First-principles data

* Pd₃RuSi₈ (No. 12), under 4.5 GPa: PBEsol cell volume per atom 15.1 Å^3/atom
* C₂TaW (No. 44): PBE (remark: doubtful: it includes the strain energy of another functional's geometry) E_f -0.21 eV atom⁻¹
* Ge₃Si (No. 156): PET-MAD-S 1.6 (machine-learned potential) min. optical phonon freq. at Γ (imag. as negative) 72.46 cm^-1
* HgSr (No. 221): PBE+D3 cell volume per atom 31.2 Å^3/atom; vs experiment: volume 30.93 Å³/atom (diffraction)
* Ge3SiO8 (Pmm2): r²SCAN+rVV10 energy per atom referenced to the Immm atomic arrangement 4.063 meV per atom
* Cl₃Cr₂F₃, 2D form: r2SCAN magnetization M 0.75 μB/atom
* zinc-blende SiGe (F-43m), +0.5% biaxial strain in the (001) plane: r2SCAN theoretical lowest direct bandgap 2.034 eV
* CoLa₂NiSe₆ (No. 148): MACE-MPA-0 (machine-learned potential) bulk modulus 73 GPa
* CdO₆Si₂Sn (No. 15), +2.4% (001) biaxial strain: PBEsol cell volume per atom 13.3 Å^3/atom
* InS₂Tl-III (No. 194): SevenNet-0 (machine-learned potential) cell volume per atom 24.8 Å^3/atom; vs experiment: volume 23.43 Å³/atom (diffraction)
* CFe₁₇Y₂ (No. 12): PBE E_f -0.04 eV atom⁻¹
* AlCdInO₄ (No. 160), +1.6% (112̄0) biaxial strain: revPBE+D3 (remark: doubtful) hole effective mass (harmonic mean over directions) 2.717 m0
* Cd5SSe2Te2 (R3m), -1% uniaxial strain along [0001]: Stillinger-Weber (force field) strain energy 0.714 meV per atom, longitudinal stress in uniaxial tension (+) or compression (−) -0.776 GPa
* Mg2Zn3Se5 (R3m): PBE electron effective mass 0.12 m0
* Al₄AsP₃ (No. 38), at the lattice parameters of Al₄P₃Sb: PBE theoretical lowest direct bandgap 1.581 eV
* C₅Hf₂NbTi₂ (No. 44), +2% (001) biaxial strain: PBEsol cell volume per atom 11.4 Å^3/atom